Simulation summary

DFT (LDA) run on ZrTiN2I2 (Pmm2) (remark: without LO-TO splitting) finished: highest phonon wavenumber at q = 0 (without LO–TO splitting) = 682 1/cm
DFT-PBEsol run on LiI (P63mc), -2.25% biaxial strain in the (0001) plane (remark: without LO-TO splitting) finished: highest phonon wavenumber at q = 0 (without LO–TO splitting) = 327 1/cm [experiment: LiI (Fm-3m): highest zone-centre phonon = 144 cm⁻¹ (film, far-infrared transmission)]
DFT-r2SCAN run on Pb2ZrTiO6 (Pmm2), Pmm2 starting configuration (remark: without LO-TO splitting) finished: highest phonon wavenumber at q = 0 (without LO–TO splitting) = 729 1/cm
DFT-PBE run on TiTaSi2 (P-6m2) (remark: without LO-TO splitting) finished: highest phonon wavenumber at q = 0 (without LO–TO splitting) = 405 1/cm
DFT-PBE run on NbAl5 (P6322), uniaxial strain ∥ [0001]: -0.8% (remark: without LO-TO splitting) finished: highest phonon wavenumber at q = 0 (without LO–TO splitting) = 367 1/cm
DFT-PBE run on BaPtIn (P-6m2) (remark: without LO-TO splitting) finished: highest phonon wavenumber at q = 0 (without LO–TO splitting) = 150 1/cm
EAM (force field) run on Co3Ni4Cu (P2/m) (remark: without LO-TO splitting) finished: highest phonon wavenumber at q = 0 (without LO–TO splitting) = 318 1/cm
DFT (LDA) run on Al2SeS (P-6m2) (remark: without LO-TO splitting) finished: highest phonon wavenumber at q = 0 (without LO–TO splitting) = 486 1/cm
DFT-PBEsol run on ScInGaN3 (P3m1) (remark: without LO-TO splitting) finished: highest phonon wavenumber at q = 0 (without LO–TO splitting) = 617 1/cm
DFT-PBEsol run on LiH (Fm-3m) (remark: without LO-TO splitting) finished: highest phonon wavenumber at q = 0 (without LO–TO splitting) = 629 1/cm [experiment: highest zone-centre phonon = 590.4 cm⁻¹ (zone-centre TO phonon)]
PET-MAD-S 1.6 (machine-learned potential) run on SrCd2As2 (P-3m1), ε_biax = +2.4% in the (0001) plane (remark: without LO-TO splitting) finished: highest phonon wavenumber at q = 0 (without LO–TO splitting) = 158 1/cm
MACE-MPA-0 (machine-learned potential) run on CrNbN2 (P-6m2) (remark: not the ground state; without LO-TO splitting) finished: highest phonon wavenumber at q = 0 (without LO–TO splitting) = 508 1/cm